| Crystal | Symmetry | Method | Remark | Result | expt. |
|---|---|---|---|---|---|
| Al₂Ca₃Ge₃O₁₂ garnet | - | r²SCAN | - | highest phonon frequency 845 cm-1; mean phonon frequency 413 cm-1; Debye temperature of the mean phonon frequency 792 K; widest phonon gap 80 cm-1; zero point energy 76.8 meV/atom; isochoric specific heat at 298 K 0.611 J/(g K) | - |
| silver cobalt chromium selenide AgCoCr₄Se₈ | No. 216 | r²SCAN | - | highest phonon frequency 277 cm-1; mean phonon frequency 168 cm-1; Debye temperature of the mean phonon frequency 323 K; widest phonon gap 17 cm-1; zero point energy 31.3 meV/atom; isochoric specific heat at 298 K 0.326 J/(g K) | - |
| Cu2CdGeSe2S2 | Fmm2 | r²SCAN | - | highest phonon frequency 357 cm-1; highest longitudinal phonon frequency at gamma 356 cm-1; mean phonon frequency 170 cm-1; Debye temperature of the mean phonon frequency 326 K; widest phonon gap 37 cm-1; zero point energy 31.6 meV/atom | - |
| MgSiO3 | Pbcn | r²SCAN | - | highest phonon frequency 1159 cm-1; mean phonon frequency 496 cm-1; Debye temperature of the mean phonon frequency 952 K; widest phonon gap 138 cm-1; zero point energy 92.3 meV/atom; isochoric specific heat at 298 K 0.803 J/(g K) | MgSiO3 (Pbca): Debye temperature 732 K (single crystal, from elastic constants, mean sound speed from measured single-crystal elastic constants) |
| CuAg₂PTe₄ | No. 82 | r²SCAN+rVV10 | may be too low, without LO-TO splitting | highest phonon frequency 315 cm-1 | - |
| BaPtRuO6 | P312 | r²SCAN | may be too low, without LO-TO splitting | highest phonon frequency 666 cm-1 | - |
| magnesium vanadium oxide Mg₃VO₄ | No. 13 | r²SCAN+U | - | highest phonon frequency 683 cm-1; highest longitudinal phonon frequency at gamma 682 cm-1; mean phonon frequency 387 cm-1; Debye temperature of the mean phonon frequency 742 K; widest phonon gap 0 cm-1; zero point energy 72.0 meV/atom | - |
| quaternary Heusler CoFeMnSi | - | r²SCAN | - | highest phonon frequency 371 cm-1; mean phonon frequency 262 cm-1; Debye temperature of the mean phonon frequency 503 K; widest phonon gap 10 cm-1; zero point energy 48.8 meV/atom; isochoric specific heat at 298 K 0.439 J/(g K) | - |
| brownmillerite In₂Sr₂O₅ | No. 46 | r²SCAN | - | highest phonon frequency 688 cm-1; mean phonon frequency 273 cm-1; Debye temperature of the mean phonon frequency 524 K; widest phonon gap 16 cm-1; zero point energy 50.8 meV/atom; isochoric specific heat at 298 K 0.390 J/(g K) | - |
| yttrium manganese chromium oxide Y₂MnCrO₆ | No. 14 | r²SCAN+U | - | highest phonon frequency 679 cm-1; highest longitudinal phonon frequency at gamma 672 cm-1; mean phonon frequency 355 cm-1; Debye temperature of the mean phonon frequency 680 K; widest phonon gap 0 cm-1; zero point energy 65.9 meV/atom | - |
| L12 TiPd3 | Pm-3m | r²SCAN | - | highest phonon frequency 249 cm-1; mean phonon frequency 156 cm-1; Debye temperature of the mean phonon frequency 299 K; widest phonon gap 0 cm-1; zero point energy 29.0 meV/atom; isochoric specific heat at 298 K 0.258 J/(g K) | - |
| NiO2 | P63mc | r²SCAN+U+rVV10 | - | highest phonon frequency 703 cm-1; mean phonon frequency 481 cm-1; Debye temperature of the mean phonon frequency 923 K; widest phonon gap 0 cm-1; zero point energy 89.5 meV/atom; isochoric specific heat at 298 K 0.529 J/(g K) | - |